Computed values

r²SCAN run on D019 Ti3Ga (P6_3/mmc), (0001) surface finished: adsorption energy of F by r2SCAN = -3.265 eV
r²SCAN run on VFeAs2 (Pbcn), (101) surface, slab: large finished: adsorption energy of F by r2SCAN = -1.646 eV
PBEsol run on Sc6FeSb2 (P-62m) finished: density = 4.98 g/cm³, energy above competing phases = -9 meV/atom, states at Fermi level = 1.00 per eV per atom
HSE06 run on InPO4 (Pnma) finished: volume = 12.5 Å³ per atom [observed: InPO4 (Cmcm): volume = 11.75 Å³/atom (diffraction)]
r2SCAN+rVV10 run on K2Pb2Te3 (C2/c), (021) surface finished: ionization potential = 3.78 eV
G0W0@r2SCAN run on Ruddlesden-Popper Ba2SnO4 (I4/mmm), start: r²SCAN finished: least direct gap by G0W0 from r2SCAN = 5.18 eV, excess of the least direct gap over the band gap by G0W0 from r2SCAN = 0.37 eV
r²SCAN run on HfPtZn (Pnma), (102) surface finished: surface energy = 1.69 J/m²
r2SCAN+rVV10 run on In2GeSe (P2_1/m) finished: volume = 27.3 Å³ per atom